Simulation summary

[HSE06] Sc2Ta4O2Se11 (P-1): calculated smallest direct band-gap energy Eg,dir = 1.12 eV, calculated band-gap energy (incl. SOC) = 1.04 eV
[r²SCAN] BeCN2 (No. 36): volume = 8 Å^3/atom
[r2SCAN+rVV10] ScNiAs (No. 186): volume = 15 Å^3/atom
[r2SCAN+rVV10] GaNbTe (P4/nmm): mass density = 8.24 g cm⁻³, formation energy with respect to competing phases = 83 meV per atom, cohesive energy Ec = 4.49 eV per atom, electronic density of states at the Fermi level N(EF) = 0.44 per eV per atom
[r2SCAN+rVV10] Tl2SrHfS4 (C2/c): hole effective mass in the heaviest direction = 0.62 m_e, VB1–VB2 splitting at the VBM = 0.83 eV, minimum interband spacing to the next-higher band over near-edge electron states = 0.00 eV, minimum splitting between the top two valence bands near the VBM = 0.73 eV
[r2SCAN+rVV10] LiSbS2 (Fd-3m): volume = 20 Å^3/atom
[r²SCAN] TlZrS2 (No. 194): mass density = 5.72 g cm⁻³, cohesive energy Ec = 4.77 eV per atom, electronic density of states at the Fermi level N(EF) = 0.507 per eV per atom
[r²SCAN] TlAs (No. 216): formation energy = 0.1 eV per atom
[r2SCAN+rVV10] PbCl2 (P4/nmm), no spin: volume = 26 Å^3/atom; vs measured: PbCl2 (Pnma): volume = 25.91 Å³/atom (diffraction)
[HSE06] RbVB2O6 (No. 31): calculated band gap Eg = 3.9 eV
[r2SCAN+rVV10] LiCaP (No. 62): net magnetization = 0.0 μB per atom
[r2SCAN+rVV10, for the best-conducting or the mean polarisation] CsLuI3 (No. 194): photon energy at which the interband ε2 reaches 1 for the best-conducting or the mean polarization = 0.48 eV, ħω_p of the lowest plasmon (most conductive polarisation or polarisation average) = 1.65 eV
[GGA-PBE] AcPt2 (No. 191): net magnetization = 0.0 μB per atom
[r²SCAN] TlSeH (No. 11): calculated band gap Eg = 1.1 eV
[r²SCAN] ordered Sr0.75Ca0.25 (No. 221): formation energy = 0.0 eV per atom
[r²SCAN] NaHf2N3 (Immm): mass density = 9.80 g cm⁻³, formation energy with respect to competing phases = 40 meV per atom, cohesive energy Ec = 6.32 eV per atom
[r2SCAN+rVV10] Ra2SrI6 (I4/mmm): mass density = 5.08 g cm⁻³, formation energy with respect to competing phases = 53 meV per atom, cohesive energy Ec = 3.53 eV per atom
[r2SCAN+rVV10] PbGe2S3 (P21/c): volume = 23 Å^3/atom
[GGA-PBEsol] LaNi5Sb3 (No. 63): mass density = 8.57 g cm⁻³, electronic density of states at the Fermi level N(EF) = 0.69 per eV per atom
[r²SCAN] CaNi2GeP (I4mm): formation energy = -0.8 eV per atom
[r²SCAN] Li2TiS2 (No. 164) (remark: the magnetic order is undecided): maximum local magnetic moment = 1.38 μB, Js = 0.00 T
[r2SCAN+rVV10] BaAu2(SO4)4 (I422): formation energy = -1.4 eV per atom
[r2SCAN+D4] CdAlS2 (No. 12): volume = 24 Å^3/atom
[HSE06] vacancy-ordered double perovskite Rb2HfBr6 (No. 225): calculated band gap Eg = 4.3 eV
[r²SCAN] NaLi3(SO4)2 (P-3): optical permittivity ε_opt = 2.39, minimum optical vibrational frequency = 66 cm^-1, ω_max(Γ) with LO–TO splitting = 1270 cm^-1, polar coupling factor 1/ε(∞) − 1/ε(0) = 0.335
[r2SCAN+rVV10] LuScH2Cl2 (No. 160): volume = 16 Å^3/atom
[a calculation of masses (PBEsol's bands fitted to HSE06's, with spin-orbit coupling)] SiAsH (No. 156): HSE06 conduction-band complexity factor = 6.9, HSE06 electron DOS mass = 1.05 m_e, minimum eigenvalue of the electron effective mass tensor at the HSE06 level = 0.22 m_e, effective mass m* of electrons along the axis of largest mass from the HSE06 hybrid functional = 0.81 m_e, minimum same-k energy spacing from the lowest conduction band to the next near the conduction band minimum in HSE06 = 1.25 eV, assured HSE06 conduction-band complexity factor = 6.9
[r2SCAN+rVV10] Tl3VO4 (No. 217): volume = 19 Å^3/atom
[a calculation of effective masses (r2SCAN on HSE06+D3's structure, without spin-orbit coupling)] wurtzite CdS (No. 186): avg. mh* = 1.18 m_e, electron density-of-states effective mass = 0.17 m_e, m*e along the lightest axis = 0.16 m_e, electron effective mass in the heaviest direction = 0.18 m_e, energy separation to the next conduction band at the CBM = 1.57 eV, valence-band DOS effective mass = 1.84 m_e; vs measured: hole mass = 0.8 m_e (wurtzite), electron mass = 0.2 m_e (at Γ)
[r2SCAN, from the Fermi surface] Sc3P (No. 62): average plasma frequency = 1.13 eV
[r²SCAN] La3O3(BO3) (Cmc21): optical permittivity ε_opt = 3.90, min ω_opt(Γ) = 65 cm^-1, ω_max(Γ) with LO–TO splitting = 1231 cm^-1, average polar-mode frequency ⟨ω⟩ = 179 cm^-1
[r2SCAN+rVV10] Hg2InSe3I (No. 1): electron effective mass = 0.14 m_e